Simulation summary

Mn2NbTe4 (space group C2/m); DFT-r2SCAN; density 6.564 g/cm³; average nearest-neighbour interatomic distance 2.809 Å; a 14.45 Å; length of lattice vector b 3.982 Å; cell parameter along the c axis 7.239 Å; conventional unit-cell parameter β 120.0 °
LiCdBN2 (space group I-4m2); HSEsol; c13 75.95 GPa; c33 165.2 GPa; c44 11.14 GPa; ν (Hill average) 0.389; aggregate compressional wave velocity V_P 5.662 km/s; aggregate shear-wave velocity V_S 2.418 km/s
RbKNaSb (space group P63mc); DFT-PBEsol (remark: without LO-TO splitting); highest optical phonon frequency at Γ 148 1/cm
Ni7Sn (space group P-6m2), (0001) biaxial strain, ε = -2.4%; DFT-r2SCAN; strain component in the direction normal to (0001) 1.817 %
V8FeCoZn2 (space group I4/mmm); DFT-r2SCAN (remark: doubtful); c13 119.3 GPa; c33 211.4 GPa; c44 88.49 GPa; largest local magnetic moment (spin contribution) 1.662 μB; ν (Hill average) 0.309; aggregate compressional wave velocity V_P 6.026 km/s
Ga4Se3S (space group P63mc); AK13 (remark: doubtful); electron effective mass 0.33 mₑ
CuVF6 (space group R-3); PBEsol+U; V/N 12.2 Å³ per atom
Rh3Pt2Ni (space group P3m1); WC (remark: not the ground state); average DOS within approximately ±0.2 eV of the Fermi level 1.924 states/eV per atom; spin polarisation in the vicinity of the Fermi level -4.58 %; largest local magnetic moment (spin contribution) 0.747 μB
HfVPb3S10 (space group P3m1), on the lattice of HfVSn3S10; HSE06+D3(BJ); largest local magnetic moment (spin contribution) 1.215 μB
MgCdSe2 (space group I-42d), using the MgHgSe2 cell parameters; DFT-HSE06; calculated band gap 2.49 eV
Ca2HfTi3Ir4 (space group C222), using the Ca2HfZr3Ir4 cell parameters; OFR2; average DOS within approximately ±0.2 eV of the Fermi level 0.881 states/eV per atom
In2Ga3Al2P7 (space group R3m), +0.75% uniaxial strain along [1-100]; DFT-r2SCAN; V/N 21.9 Å³ per atom
Cu2PbS2Te (space group Imm2), at a pressure of 1.5 GPa; DFT-HSE06; average DOS within approximately ±0.2 eV of the Fermi level 0.548 states/eV per atom
ScIn2AlN4 (space group P4/mmm); SevenNet-l3i5 (machine-learned potential) (remark: without LO-TO splitting); highest optical phonon frequency at Γ 510 1/cm
Sr2BiTaO6 (space group Fm-3m); MGGAC; calculated band gap 2.58 eV
Cs2SnClBr5 (space group I4mm); rev-vdW-DF2; electron effective mass 0.34 mₑ
Sr2Bi2S7 (space group Imma), at a pressure of 8 GPa; DFT-r2SCAN; V/N 23.5 Å³ per atom
Cu4Al3 (space group Immm); optPBE-vdW (remark: doubtful: it includes the strain energy of another functional's geometry); enthalpy of formation -0.14 eV per atom
Ca3SnF2 (space group Cmcm); DFT-HSE06; a 9.028 Å; length of lattice vector b 11.67 Å; cell parameter along the c axis 5.281 Å; density 3.307 g/cm³; average nearest-neighbour interatomic distance 2.468 Å; minimum first-shell distance around Sn 3.344 Å
BaSrAgBi (space group F-43m); DFT-r2SCAN; enthalpy of formation -0.75 eV per atom
BaAuSn (space group Pmmm); DFT-HSE06; average DOS within approximately ±0.2 eV of the Fermi level 0.522 states/eV per atom
Ti2NbNi3Cu3Al3 (space group Imm2), at a pressure of 15 GPa; optPBE-vdW; average DOS within approximately ±0.4 eV of the Fermi level 0.353 states/eV per atom
oP10-FeB4; DFT-r2SCAN; V/N 7.1 Å³ per atom [experimental value: volume = 7.28 Å³/atom (diffraction)]
Na2AgTlF6 (space group R3), at a pressure of 5 GPa; DFT (LDA); calculated direct band gap 0.896 eV